Calculated properties

When SrSn4Se5 [No. 71] (-3% uniaxial strain along [010]) is calculated with DFT-PBEsol (remark: without LO-TO splitting), the highest optical phonon frequency at Γ is 217 cm⁻¹. When C6N4 [No. 14] (at 2 GPa) is calculated with r²SCAN+D3(BJ) (remark: without LO-TO splitting), the highest optical phonon frequency at Γ is 2343 cm⁻¹. When Li2TaBiO6 [No. 146] is calculated with DFT (r2SCAN) (remark: without LO-TO splitting), the highest optical phonon frequency at Γ is 792 cm⁻¹. When Mg2SSe [R-3m] (at 10 GPa) is calculated with DFT-PBEsol (remark: without LO-TO splitting), the highest optical phonon frequency at Γ is 384 cm⁻¹. We ran DFT (r2SCAN) on Ba4Tl3InSb4 [Cm] (remark: without LO-TO splitting) and found that its highest optical phonon frequency at Γ is 128 cm⁻¹. When Ba2SrCu3O6 [No. 12] (+2.4% biaxial strain in the (100) plane) is calculated with DFT (r2SCAN) (remark: without LO-TO splitting), the highest optical phonon frequency at Γ is 413 cm⁻¹. We ran DFT-PBEsol on BaNi2P2 [I4/mmm] (+3.6% biaxial strain in the (001) plane) (remark: without LO-TO splitting) and found that its highest optical phonon frequency at Γ is 329 cm⁻¹. When Sb4GaNAs4 [I-4] is calculated with DFT-PBEsol (remark: without LO-TO splitting), the highest optical phonon frequency at Γ is 373 cm⁻¹. When Ca2PdAu [No. 225] (-0.5% biaxial strain in the (110) plane) is calculated with PET-OMat-S (machine-learned potential) (remark: without LO-TO splitting), the highest optical phonon frequency at Γ is 205 cm⁻¹. When iron pyrite (FeS2) (at 10 GPa) is calculated with DFT (r2SCAN) (remark: without LO-TO splitting), the highest optical phonon frequency at Γ is 480 cm⁻¹. Experiment gives FeS2 (pyrite, cubic, Pa-3) at ambient pressure a highest zone-centre phonon of 430 cm⁻¹ (single crystal, 300 K, micro-Raman). We ran DFT-PBEsol on BeCd3STe3 [No. 156] (remark: without LO-TO splitting) and found that its highest optical phonon frequency at Γ is 483 cm⁻¹. We ran DFT (r2SCAN) on Ti2NbSi2 [P4/mbm] (-1.5% uniaxial strain along [110]) (remark: without LO-TO splitting) and found that its highest optical phonon frequency at Γ is 481 cm⁻¹. We ran GAM on Ba2Sr2P2O [No. 139] (remark: without LO-TO splitting) and found that its highest optical phonon frequency at Γ is 320 cm⁻¹. When Pt2CuAl [No. 47] is calculated with hybrid DFT (HSE06) (remark: without LO-TO splitting), the highest optical phonon frequency at Γ is 300 cm⁻¹. When BaWSe4 [No. 141] is calculated with DFT (r2SCAN) (remark: without LO-TO splitting), the highest optical phonon frequency at Γ is 321 cm⁻¹. When SnN [P-62m] is calculated with DFT (r2SCAN) (remark: without LO-TO splitting), the highest optical phonon frequency at Γ is 415 cm⁻¹. We ran PET-OMat-S (machine-learned potential) on ScInN2 [No. 129] (remark: without LO-TO splitting) and found that its highest optical phonon frequency at Γ is 572 cm⁻¹. When CaMnRhP2 [I-4m2] (+1% uniaxial strain along [100], other dimensions held) is calculated with MACE-MPA-0 (machine-learned potential) (remark: without LO-TO splitting), the highest optical phonon frequency at Γ is 319 cm⁻¹. When antiperovskite Lu3AlC [Pm-3m] is calculated with SevenNet-l3i5 (machine-learned potential) (remark: without LO-TO splitting), the highest optical phonon frequency at Γ is 398 cm⁻¹. When Sn3Ge2Pb7 [Cm] is calculated with DFT (r2SCAN) (remark: without LO-TO splitting), the highest optical phonon frequency at Γ is 188 cm⁻¹. We ran DFT-PBEsol on Na2Zn2GeSn [No. 187] (remark: without LO-TO splitting) and found that its highest optical phonon frequency at Γ is 200 cm⁻¹. When Rb5H4Cl [No. 71] is calculated with SevenNet-0 (machine-learned potential) (remark: without LO-TO splitting), the highest optical phonon frequency at Γ is 578 cm⁻¹. We ran MACE-MPA-0 (machine-learned potential) on Na3TeO4Cl [No. 215] (remark: without LO-TO splitting) and found that its highest optical phonon frequency at Γ is 725 cm⁻¹. We ran DFT (r2SCAN) on Fe2Co [No. 139] (at 8 GPa) (remark: without LO-TO splitting) and found that its highest optical phonon frequency at Γ is 347 cm⁻¹. When Sr4ZnCuO6 [No. 12] is calculated with SevenNet-l3i5 (machine-learned potential) (remark: without LO-TO splitting), the highest optical phonon frequency at Γ is 514 cm⁻¹. When HfSn2S6 [No. 164] (on the lattice of HfSn2Se6) is calculated with rev-vdW-DF2 (remark: without LO-TO splitting), the highest optical phonon frequency at Γ is 314 cm⁻¹. When K3RbCl4 [Cmmm] is calculated with DFT-PBEsol (remark: without LO-TO splitting), the highest optical phonon frequency at Γ is 152 cm⁻¹. We ran DFT (r2SCAN) on LiIrBi2O6 [No. 146] (-2.4% biaxial strain in the (11-20) plane) (remark: without LO-TO splitting) and found that its highest optical phonon frequency at Γ is 643 cm⁻¹. We ran hybrid DFT (HSE06) on LaCoBN [No. 129] (remark: without LO-TO splitting) and found that its highest optical phonon frequency at Γ is 928 cm⁻¹. We ran DFT-PBEsol on Mg4BiPN6 [No. 8] (remark: without LO-TO splitting) and found that its highest optical phonon frequency at Γ is 906 cm⁻¹. We ran DFT (r2SCAN) on Cd3MgSe4 [No. 121] (remark: without LO-TO splitting) and found that its highest optical phonon frequency at Γ is 279 cm⁻¹. We ran PET-OMat-S (machine-learned potential) on Au2InCuSb2 [No. 160] (remark: without LO-TO splitting) and found that its highest optical phonon frequency at Γ is 158 cm⁻¹.